Simulation summary

- Ba7Mn16P16 (P4/mmm): r²SCAN theoretical Eg (direct) 0.23 eV
- Pd2Se3Cl (P-1): TASK theoretical offset of the lowest direct gap above the band gap from the TASK meta-GGA 0.02 eV
- Rb13Fe4O17 (P1): HSE ΔEf -1.30 eV/atom
- HgPtF6 (R-3), no spin: r²SCAN V/N 14.1 Å³/atom
- NaInSe2 (R-3m): r²SCANh V/N 23.9 Å³/atom [lab value: volume 23.79 Å³/atom (diffraction)]
- La3Ni2B14 (I4/mmm): r²SCAN V/N 10.8 Å³/atom
- MoTcO5 (P4/n): r²SCAN+U net magnetization 0.00 Bohr magnetons per atom
- cubic perovskite rubidium calcium fluoride: GGA-PBE net magnetization 0.00 Bohr magnetons per atom
- xenotime-type scandium arsenate: GGA-PBE compression modulus 140 GPa
- Aurivillius oxyfluoride Bi2NiO2F4 (I4/mmm): r²SCAN density 8.35 g/cm^3, energy above the lowest-energy combination of other phases 36 meV atom⁻¹, crystal binding energy relative to isolated atoms 4.09 eV/atom
- Nb3Si (I-4): GGA-PBE ΔEf -0.41 eV/atom
- CaNiMnO5 (P-1): r²SCAN+U density 4.28 g/cm^3, energy above the lowest-energy combination of other phases 12 meV atom⁻¹
- FeCr2TiO6 (R3): r²SCAN density 5.08 g/cm^3, energy above the lowest-energy combination of other phases 45 meV atom⁻¹, crystal binding energy relative to isolated atoms 5.79 eV/atom
- BaZn2In2N4 (C2/m): r²SCAN density 6.89 g/cm^3, energy above the lowest-energy combination of other phases 34 meV atom⁻¹, crystal binding energy relative to isolated atoms 3.46 eV/atom
- Ag3CrO4F (P-43m): r²SCAN ΔEf -1.16 eV/atom
- CaAgBi (P6_3mc): HSE06+D3 density 7.97 g/cm^3
- ThPdSn (F-43m): HSE theoretical Eg (direct) 0.77 eV
- ordered Rb0.5K0.5Si (C2/c), no spin: r²SCAN density 2.26 g/cm^3, crystal binding energy relative to isolated atoms 2.86 eV/atom
- Li6BN3 (Cm): r²SCAN V/N 8.1 Å³/atom
- POIBr2 (Pnma): r²SCAN+D4 V/N 30.4 Å³/atom
- (H3O)I·H2O (Pmc21): r²SCAN+rVV10 density 2.73 g/cm^3, crystal binding energy relative to isolated atoms 3.20 eV/atom
- RaCuBS3 (C2/m): r²SCAN theoretical Eg (direct) 1.57 eV
- Li2GeF6 (P42/mnm): r²SCAN density 3.66 g/cm^3, crystal binding energy relative to isolated atoms 4.34 eV/atom
- K2FeF5 (C2/m): r²SCAN+U density 3.19 g/cm^3, energy above the lowest-energy combination of other phases -19 meV atom⁻¹ [lab value: K2FeF5 (orthorhombic, Pn2_1a, Pna21): density 3.16 g/cm³ (measured density)]